DFT results

Calculations on La4IrPt3 in Pmm2 with DFT (r2SCAN) yield a mean atomic volume of 25 Å³/atom.

Experimentally, ThOTe (P4/nmm) has a volume of 21.27 Å³/atom (100 K, diffraction). With r2SCAN+rVV10, we obtain for ThOTe (thorium oxytelluride) in R-3m a mean atomic volume of 26 Å³/atom.

When Ca2Mn3O8 (C2/m) is measured, the volume is 11.53 Å³/atom (diffraction). With r2SCAN+rVV10, we obtain for Ca2Mn3O8 in R-3m a mean atomic volume of 11 Å³/atom.

With r2SCAN+U, we obtain for CsCo2F7 in P2/c a mean atomic volume of 15 Å³/atom.

As measured, LiSO3F (C2/m) has a volume of 13.50 Å³/atom (diffraction). Calculations on LiSO3F (lithium fluorosulfonate) in C2/m with rev-vdW-DF2 yield a mean atomic volume of 13 Å³/atom.

When Mg2PN3 (Cmc21) is measured, the volume is 10.87 Å³/atom (diffraction). With hybrid DFT (HSE06), we obtain for wurtzite-derived Mg2PN3 a mean atomic volume of 11 Å³/atom.

With DFT (r2SCAN), we obtain for Pd2Tl in P63/mmc a mean atomic volume of 17 Å³/atom.

With DFT (PBE), we obtain for Sc7Ni6Sb7 in I-4m2 a mean atomic volume of 20 Å³/atom.

Calculations on Ag2RuO2(AsO4) in P-1 with DFT (PBEsol) yield a mean atomic volume of 13 Å³/atom.

With r2SCAN+U, we obtain for Ba3Fe2O7 in P3m1 a mean atomic volume of 17 Å³/atom.

With r2SCAN+rVV10, we obtain for PbTeBr6 in R-3 a mean atomic volume of 33 Å³/atom.

With DFT (r2SCAN), we obtain for PbHfF6 in R-3m a mean atomic volume of 14 Å³/atom.